1. Nb2W2S7Se (P1, #1): GFN1-xTB (tight binding) density of states within about 0.4 eV of the Fermi level 0.756 states/eV per atom
2. niobium tin telluride Nb2SnTe6 (C2/m, #12): LDA density of states within about 0.4 eV of the Fermi level 0.512 states/eV per atom
3. Ti-Co-Al compound TiCoAl (Cmcm, #63), neutral aluminum monovacancy, 36-site supercell: HSE density of states within about 0.4 eV of the Fermi level 0.421 states/eV per atom
4. scandium rhodium germanide Sc6Rh5Ge (Immm, #71), neutral rhodium monovacancy (site 3 of 3), 24-site supercell: r2SCAN+D3(BJ) density of states within about 0.4 eV of the Fermi level 0.501 states/eV per atom
5. tantalum niobium tungsten sulfide Ta2NbWS8 (Pmm2, #25), neutral tungsten-on-tantalum antisite (site 1 of 2), 24-site supercell: rVV10 density of states within about 0.4 eV of the Fermi level 0.543 states/eV per atom
6. Ti-In compound Ti3In (Pm-3n, #223): r²SCAN density of states within about 0.4 eV of the Fermi level 1.344 states/eV per atom
7. YIrAsO (P4/nmm), Pt substituting for Ir, 1 in 8: r2SCAN+D3(BJ)-ATM+SOC density of states within about 0.4 eV of the Fermi level 0.317 states/eV per atom
8. Pd-Ag-Au-Sn compound Pd5Ag2Au2Sn3 (Imm2, #44): r²SCAN density of states within about 0.4 eV of the Fermi level 0.361 states/eV per atom
9. scandium hafnium boride ScHf2B6 (P-31m, #162), zirconium on the hafnium site, 1 out of 12: r²SCAN density of states within about 0.4 eV of the Fermi level 0.164 states/eV per atom
10. lanthanum tin oxide La5Sn3O (Fmmm, #69), chlorine on the oxygen site, 1 out of 4: HSE density of states within about 0.4 eV of the Fermi level 0.688 states/eV per atom
11. Hf-Pt compound Hf3Pt (Pm-3n, #223): BEEF-vdW density of states within about 0.4 eV of the Fermi level 1.100 states/eV per atom
12. D019 Ti3Sn (P63/mmc), Bi substituting for Sn, 1 in 6: HSE density of states within about 0.4 eV of the Fermi level 0.803 states/eV per atom
13. scandium molybdenum boride ScMoB2 (Amm2, #38), neutral scandium-on-molybdenum antisite, 28-site supercell: r²SCAN density of states within about 0.4 eV of the Fermi level 0.372 states/eV per atom
14. La-Y-Ga-Al compound LaYGaAl (F-43m, #216): r²SCAN density of states within about 0.4 eV of the Fermi level 0.432 states/eV per atom
15. Ti-Cr-Mn-Ir compound Ti6CrMn3Ir2 (Amm2, #38): r²SCAN density of states within about 0.4 eV of the Fermi level 0.457 states/eV per atom, spin polarisation near the Fermi level -57.44 %, largest spin moment on one atom 2.348 μB, energy of mixing from Ti6CrMn5 and Ti6CrIr5 in the Cmmm structure -90.66 meV/atom
16. Sc4PAsSb2 (P2/m, #10), neutral arsenic interstitial, 32-site supercell: HSE density of states within about 0.4 eV of the Fermi level 0.228 states/eV per atom
17. Si8C5Ge3 (Cm, #8): HSE density of states within about 0.4 eV of the Fermi level 0.087 states/eV per atom
18. Ta-Ir compound TaIr (Pmma, #51), copper on the iridium site (site 1 of 2), 1 out of 12: r2SCAN-L density of states within about 0.4 eV of the Fermi level 0.769 states/eV per atom
19. Ca-Ni-Ga compound Ca3Ni2Ga3 (P-1, #2), neutral gallium-on-nickel antisite, 32-site supercell: HSE density of states within about 0.4 eV of the Fermi level 0.410 states/eV per atom
20. manganese zinc tin oxide MnZnSnO4 (Imma, #74), lead on the tin site, 1 out of 4: LDA density of states within about 0.4 eV of the Fermi level 0.234 states/eV per atom
21. strontium lanthanum manganese oxide Sr2LaMn2O7 (I4mm, #107): HSE density of states within about 0.4 eV of the Fermi level 0.065 states/eV per atom, spin polarisation near the Fermi level 100 %, largest spin moment on one atom 3.247 μB [lab value: Sr2LaMn2O7 (bilayer Ruddlesden-Popper, tetragonal, type-A AFM, I4/mmm): ordered moment 2.63 μB (for Mn, 20 K, single crystal neutron diffraction)]
22. MgLaCuGa (F-43m), In substituting for Mg, 1 in 8: r2SCAN+rVV10+SOC density of states within about 0.4 eV of the Fermi level 0.408 states/eV per atom
23. Ga-Al compound Ga7Al3 (P-1, #2), neutral gallium-on-aluminum antisite (next to 2 Al and 10 Ga), 30-site supercell: vdW-DF2 (remark: doubtful) density of states within about 0.4 eV of the Fermi level 0.344 states/eV per atom
24. Pd6Au5Al (Immm): r2SCAN+SOC density of states within about 0.4 eV of the Fermi level 0.377 states/eV per atom
25. Rh-Pt compound Rh3Pt13 (Amm2, #38), neutral platinum monovacancy (site 2 of 7), 32-site supercell: r2SCAN-L density of states within about 0.4 eV of the Fermi level 1.573 states/eV per atom
26. Heusler MnFe2Si: GGA-PBEsol density of states within about 0.4 eV of the Fermi level 0.817 states/eV per atom, spin polarisation near the Fermi level 84.46 %, largest spin moment on one atom 2.412 μB
27. La-Ti-Rh compound LaTi2Rh2 (I4/mmm, #139): MGGAC density of states within about 0.4 eV of the Fermi level 0.892 states/eV per atom
28. Sr-Ca-Pt compound SrCa3Pt8 (Cm, #8), barium on the calcium site (next to 1 Ca, 12 Pt and 3 Sr), 1 out of 9: HSE density of states within about 0.4 eV of the Fermi level 0.459 states/eV per atom
29. barium rhodium antimonide Ba6RhSb2 (P31m, #157), neutral barium monovacancy (12-fold site), 27-site supercell: vdW-DF3-opt1 density of states within about 0.4 eV of the Fermi level 0.768 states/eV per atom
30. copper, substitutional antimony impurity, 1 out of 27: AM05 (remark: doubtful) density of states within about 0.4 eV of the Fermi level 0.324 states/eV per atom
31. Hf-V-Mn compound HfVMn4 (F-43m, #216), neutral hafnium-on-vanadium antisite, 24-site supercell: r²SCAN (remark: doubtful) density of states within about 0.4 eV of the Fermi level 0.805 states/eV per atom, spin polarisation near the Fermi level 33.52 %, net spin moment of the cell 21.13 μB, largest spin moment on one atom 2.337 μB
32. barium indium phosphide BaInP (P4/nmm, #129), neutral barium monovacancy, 24-site supercell: OFR2 density of states within about 0.4 eV of the Fermi level 0.490 states/eV per atom